DFT results

ordered Sc0.5Al0.5N (P-4m2), in the GaAlN2 lattice / HSE06 hybrid DFT / calculated direct band gap: 4.230 eV
InAlN2 (R3m), +1% biaxial strain in the (0001) plane / PBE0@PBE / calculated direct band gap: 2.533 eV [lab value: Al0.5In0.5N (alloy, wurtzite, P63mc): optical gap = 2.56 eV (film, sputtered on sapphire, degenerate n-type 10^20-10^21 cm-3, Burstein-Moss shifted)]
rocksalt CaSe (Fm-3m), external pressure of 6 GPa / DFT (PBEsol) / calculated direct band gap: 2.654 eV [lab value: CaSe (Fm-3m) at ambient pressure: smallest direct gap = 4.9 eV]
cubic CaF2, (001) biaxial strain, ε = -3% / HSE06 hybrid DFT / calculated direct band gap: 9.860 eV [lab value: unstrained CaF2 (fluorite, Fm-3m): smallest direct gap = 11.7 eV (single crystal, Γ15-Γ1 interband transition, above exciton peak, reflection spectra)]
c-BAs, (001) biaxial strain, ε = +3% / GW (G0W0@PBE) / calculated direct band gap: 3.583 eV [lab value: unstrained BAs (zinc blende, F-43m): smallest direct gap = 4.12 eV (300 K, spectroscopic ellipsometry)]
InGa2AlAs4 (P-4m2) / DFT (PBEsol) / calculated direct band gap: 0.374 eV
wurtzite InN (P63mc), at 1.5 GPa / HSEsol / calculated direct band gap: 0.723 eV [lab value: InN (P63mc) at ambient pressure: band gap = 0.7 eV (photoluminescence)]
KBiS2 (R-3m) / HSE06@PBE / calculated direct band gap: 2.463 eV [lab value: KBiS2 (alloy, Fm-3m): band gap = 1.23 eV (diffuse reflectance)]
ordered Ga0.5Al0.5N (P3m1), +3% biaxial strain parallel to (0001), zero out-of-plane strain / HSE06@PBE / calculated direct band gap: 3.677 eV
zinc-blende ZnS (F-43m), +0.8% biaxial strain in the (001) plane / DFT (PBE) / calculated direct band gap: 2.174 eV [lab value: unstrained ZnS (zinc blende, F-43m): band gap = 3.68 eV (direct, bulk)]
half-Heusler HfPtGe / HSE06@PBE / calculated direct band gap: 1.982 eV
CaCN2 (R-3m), (0001) biaxial strain, ε = +1.6% / HSE06@PBE / calculated direct band gap: 5.504 eV